Calculated properties

At the r²SCAN+rVV10 level, Ta3WCo2 (space group Fmm2) (+1.5% biaxial strain in the (001) plane) shows a density of states within about 0.2 eV of the Fermi level of 0.778 states/eV per atom, an energy relative to the unstrained cell of 6.866 meV/atom and a mean in-plane stress, positive in tension of 5.102 GPa.
According to r2SCAN meta-GGA, K2Ag2ThS4 (space group C2/m) (+1.6% uniaxial strain along [100]) has a lowest optical phonon at the zone centre (negative if imaginary) of 56.30 cm⁻¹.
At the PET-OMAD-S (machine-learned potential) level, CaLaCdCu (space group F-43m) shows a longitudinal speed of sound in a polycrystal of 3.584 km/s, a transverse speed of sound in a polycrystal of 1.832 km/s and an elastic Debye temperature of 208.2 K.
According to MACE-MPA-0 (machine-learned potential), TiRhZn (space group P-3m1) has a bulk modulus of 154 GPa.
At the PBE0 level, silver vanadium trioxide (space group R-3) shows a volume of 12.1 Å³ per atom. In the lab, AgVO3 (C2/c) shows a volume of 14.08 Å³/atom (diffraction).
According to HSE06 hybrid DFT, Ge4STe3 (space group C2/m) has a theoretical smallest direct gap of 0.633 eV.
According to DFT (PBEsol), TiWIr6 (space group P4/mmm) has a resistivity at 300 K of 9.0 μΩ cm.
According to HSE06+BSE, ordered BiAl0.75Ga0.25O3 (space group P-1) has a refractive index at 589 nm with excitons of 2.663.